Within GW (G0W0@LDA), cubic perovskite BaTiO₃ is found to have a theoretical smallest direct gap of 3.282 eV. When it is measured, the band gap is 3.41 eV (thermal gap from high-temperature equilibrium conductivity (above 600 C), conductivity minimum vs PO2).

Within AM05, SrAl₂HfO₆ in I-42m, no. 121 is found to have a theoretical smallest direct gap of 3.228 eV.

ordered In₀.₅Sc₀.₂₅Al₀.₂₅N in I-42m, no. 121 (on the lattice of In2GaAlN4) was studied in PBE, where its theoretical smallest direct gap equals 1.767 eV.

Within rev-vdW-DF2, HfSnS₂Se₂ in P3m1, no. 156 (+2% biaxial strain in the (0001) plane, other dimensions held) is found to have a theoretical smallest direct gap of 0.787 eV.

Mg₃H₄O₅ in P-3m1, no. 164 (+2% uniaxial strain along [1-100]) was studied in LDA, where its theoretical smallest direct gap equals 3.923 eV.

wurtzite MgTe was studied in GW (G0W0@PBE), where its theoretical smallest direct gap equals 3.689 eV. Measurements on it find a band gap of 3.49 eV (β, wurtzite, direct).

Within r²SCAN, NaSnN in P6₃mc, no. 186 (-2% uniaxial strain along [0001]) is found to have a theoretical smallest direct gap of 1.796 eV.

AgHTa₂O₆ in R3, no. 146 was studied in PBE0@PBE, where its theoretical smallest direct gap equals 5.052 eV.

Within LDA, Pb₂HfSnO₆ in P4/mmm, no. 123 is found to have a theoretical smallest direct gap of 2.380 eV.

MgS in P3m1 (-1% biaxial strain in the (0001) plane) was studied in HSE06@PBE, where its theoretical smallest direct gap equals 4.399 eV.

Within optB88-vdW, Pb₃SnS₄ in P4/mmm, no. 123 (+2.4% biaxial strain in the (110) plane, other dimensions held) is found to have a theoretical smallest direct gap of 0.201 eV.

Within HSE06@PBE, Zn2SnGeO6 in C2/m (+2% uniaxial strain along [001]) is found to have a theoretical smallest direct gap of 3.211 eV.

3C-SiC (-1% biaxial strain in the (001) plane) was studied in HSE06@PBE, where its theoretical smallest direct gap equals 5.761 eV. Measurements on unstrained SiC (3C, F-43m) find a smallest direct gap of 6.0 eV (298 K).

BrF₃ in Cmc2₁, no. 36 was studied in HSE06@PBE, where its theoretical smallest direct gap equals 4.260 eV.

Within PBE, Li2TaNbO6 in R3 (+1.5% biaxial strain in the (0001) plane, other dimensions held) is found to have a theoretical smallest direct gap of 4.087 eV.

ordered Al₀.₇₅Ga₀.₂₅N in Pm-3m, no. 221 was studied in LAK, where its theoretical smallest direct gap equals 3.127 eV. When Al0.75Ga0.25N (alloy, wurtzite, P63mc) is measured, the band gap is 5.25 eV (film, 300 K, deep-UV photoluminescence).

BaPbSn₂O₆ in Pmm2, no. 25 was studied in PBE+D3(BJ), where its theoretical smallest direct gap equals 1.078 eV.

ordered Si₀.₅Ge₀.₅ in Pmma, no. 51 (-0.8% uniaxial strain along [001]) was studied in GW (G0W0@PBE), where its theoretical smallest direct gap equals 1.052 eV.

Within PBE, a nanosheet of ordered Hf₀.₅Zr₀.₅Se₂ (+2% biaxial strain in its plane) is found to have a theoretical smallest direct gap of 0.671 eV.

Within HSE06, AlTaO₄ in P-4m2, no. 115 is found to have a theoretical smallest direct gap of 4.445 eV.

Within HSE06@PBE, a sheet of Sn2PtS2Se4 is found to have a theoretical smallest direct gap of 1.898 eV.

ordered WS₁.₅Se₀.₅ in P3m1, no. 156 (+1% uniaxial strain along [11-20]) was studied in PBE, where its theoretical smallest direct gap equals 1.367 eV.

ordered Sn₀.₅Ge₀.₅Se in Pmc2₁, no. 26 (+2% uniaxial strain along [100]) was studied in rev-vdW-DF2, where its theoretical smallest direct gap equals 0.773 eV.

ordered Sc₀.₂₅Ga₀.₇₅N in P-6m2, no. 187 (at 6 GPa) was studied in GW (G0W0@PBE), where its theoretical smallest direct gap equals 2.011 eV.